We ran r2SCAN on SrBe2P2O8 (space group P21/c) and found that its r2SCAN gap without SOC is 6.54 eV.
We ran r2SCAN on Cd2Ge7O16 (space group P-4b2) and found that its r2SCAN gap without SOC is 3.12 eV.
When CdSeF6 (space group R-3) is calculated with r2SCAN, the r2SCAN gap without SOC is 3.85 eV.
When NbTi3AlCa5Si5O25 (space group P-1) is calculated with r2SCAN, the r2SCAN gap without SOC is 3.44 eV.
When BiRbF6 (space group R-3) is calculated with r2SCAN, the r2SCAN gap without SOC is 3.88 eV.
When ScCsP2Se7 (space group C2) is calculated with r2SCAN, the r2SCAN gap without SOC is 1.58 eV.
We ran r2SCAN on Na2(BrO3)(ClO3) (space group P21) and found that its r2SCAN gap without SOC is 5.32 eV.
We ran r2SCAN on CdLi2SiS4 (space group I-4) and found that its r2SCAN gap without SOC is 3.74 eV. Experiment gives CdLi2SiS4 (Pmn21) a band gap of 3.76 eV.
We ran r2SCAN on Rb2Te3 (space group Immm) and found that its r2SCAN gap without SOC is 0.90 eV.
When InS (space group R-3m) is calculated with r2SCAN, the r2SCAN gap without SOC is 1.19 eV. As measured, InS (orthorhombic, Pnnm) has a band gap of 2.11 eV (single crystal, 10 K, optical absorption).
We ran r2SCAN on Tl2KCsCl4 (space group P2/m) and found that its r2SCAN gap without SOC is 3.60 eV.
When Sr3Ba3Sb2N2 (space group P63/mmc) is calculated with r2SCAN, the r2SCAN gap without SOC is 0.99 eV.
When AgRbCsSb (space group Ama2) is calculated with r2SCAN, the r2SCAN gap without SOC is 1.52 eV.
We ran r2SCAN on NpGaSrO6 (space group P-31c) and found that its r2SCAN gap without SOC is 1.31 eV.
When HfK2H6 (space group P-62m) is calculated with r2SCAN, the r2SCAN gap without SOC is 4.24 eV.
We ran r2SCAN on ULa3O6Cl3 (space group P63/m) and found that its r2SCAN gap without SOC is 1.85 eV.